{"compound": "Be3ZnO4", "space_group": "I-42m", "system": "(100) surface, 6.0 Å film", "method": "HISS", "computed smallest direct gap [eV]": 2.398}
{"compound": "GaS", "space_group": "C2/m", "system": "sheet, 2 layers", "experimental value": "bulk GaS (hexagonal, P63/mmc): smallest direct gap 3.05 eV", "method": "HSE06+D3(BJ)", "computed smallest direct gap [eV]": 3.080, "hole effective mass mh* harmonically averaged over directions [mₑ]": 1.842}
{"compound": "BaMoO4 (barium molybdate)", "space_group": "P21/m", "system": "(100) face, slab thickness = 13.8 Å", "experimental value": "bulk BaMoO4 (scheelite, I41/a): optical gap 4.47 eV (powder, ball-milled 30 min at 850 rpm, crystallite size 27 nm, UV-Vis absorption)", "method": "HISS+SOC", "computed smallest direct gap [eV]": 6.512}
{"compound": "pyroxene-type BiGaO3", "system": "(001) face, slab thickness = 5.0 Å", "method": "r²SCAN+SOC", "computed smallest direct gap [eV]": 2.195}
{"compound": "ordered CdS0.75Se0.25", "space_group": "C2/m", "system": "(010) face, slab thickness = 7.7 Å", "method": "r²SCAN", "computed smallest direct gap [eV]": 0.618}
{"compound": "Ba2PbF6", "space_group": "Immm", "system": "(001) surface, 6.4 Å film", "method": "r²SCAN", "remark": "doubtful", "computed smallest direct gap [eV]": 5.415}
{"compound": "Mg2Cd2HgTe5", "space_group": "Imm2", "system": "(100) surface, 9.2 Å film", "method": "HSE06", "computed smallest direct gap [eV]": 2.405}
{"compound": "CaAl2O4 (monocalcium aluminate)", "space_group": "P21/m", "system": "(010) face, slab thickness = 9.4 Å", "method": "GGA-PBEsol", "computed smallest direct gap [eV]": 4.039}
{"compound": "Fr2RbSb", "space_group": "P63/mmc", "system": "(0001) surface, 18.0 Å film", "method": "HISS", "computed smallest direct gap [eV]": 0.723}
{"compound": "ordered Hg0.5Zn0.5S0.75Te0.25", "space_group": "P3m1", "system": "(11-20) face, slab thickness = 4.0 Å", "method": "HSE06", "computed smallest direct gap [eV]": 2.924}
{"compound": "PbGeTeO6", "space_group": "P312", "system": "(11-20) surface, 5.1 Å film", "method": "HISS+SOC", "computed smallest direct gap [eV]": 5.269}
{"compound": "InSbSe3", "space_group": "Pnma", "system": "(100) surface, 5.0 Å film", "experimental value": "bulk InSbSe3 (Pnma): band gap 0.92 eV (optical measurement)", "method": "HSE06", "computed smallest direct gap [eV]": 1.124}
{"compound": "AgTlO2", "space_group": "R-3m", "system": "(11-20) face, slab thickness = 6.9 Å", "method": "r²SCAN", "computed smallest direct gap [eV]": 0.295}
{"compound": "BaScAuS3", "space_group": "P21/m", "method": "HISS", "computed smallest direct gap [eV]": 1.315, "hole effective mass mh* harmonically averaged over directions [mₑ]": 0.641}
{"compound": "SnGe2Se2Te", "space_group": "Cmc21", "method": "HSEsol", "computed smallest direct gap [eV]": 0.977}
{"compound": "Mg3V2O8 (magnesium orthovanadate)", "space_group": "R-3m", "experimental value": "Mg3V2O8 (Cmce): optical gap 3.85 eV (fundamental absorption boundary, optical absorption)", "method": "HSE06", "computed smallest direct gap [eV]": 5.157}